Sc6Mn3AlGa2C3 (C2/m), -0.8% strain applied along the [100] axis by r2SCAN meta-GGA → mean atomic volume 15.1 Å³ per atom
In (Im-3m) by r2SCAN meta-GGA → mean atomic volume 26.6 Å³ per atom; vs expt.: In (I4/mmm): volume = 26.02 Å³/atom (diffraction)
Ag8Cu (C2/m), +3% biaxial strain in the (100) plane by EAM (force field) → mean atomic volume 17.1 Å³ per atom
SrMgSCl2 (P2/m) by rVV10 → mean atomic volume 24.8 Å³ per atom
InPbI3 (Cmcm) by MACE-MPA-0 (machine-learned potential) → mean atomic volume 43.3 Å³ per atom
ZrTa2C3 (I4/mmm), -1.2% strain applied along the [100] axis by SevenNet-0 (machine-learned potential) → mean atomic volume 11.8 Å³ per atom
Sr2PtAuAl12 (I4/mmm) by r2SCAN+SOC → mean atomic volume 20.1 Å³ per atom
Ti3Al (P63/mmc), +1% biaxial strain in the (11-20) plane by MACE-MPA-0+D3(BJ) (machine-learned potential) → mean atomic volume 16.1 Å³ per atom; vs expt.: unstrained Ti3Al (P63/mmc): volume = 16.72 Å³/atom (300 K, diffraction)
Sn5C3Ge2 (P3m1) by GGA-PBEsol → mean atomic volume 20.4 Å³ per atom
CsBiSSe (R3m), biaxial ε∥ = +0.8%, (0001) plane by r2SCAN meta-GGA → mean atomic volume 32.8 Å³ per atom
C4H6N6O3 (C2/c) by r2SCAN+D3(BJ) → mean atomic volume 9.4 Å³ per atom; vs expt.: volume = 9.76 Å³/atom (100 K, diffraction)
TaVGe (Imma), -1.6% strain applied along the [100] axis by r2SCAN meta-GGA → mean atomic volume 14.9 Å³ per atom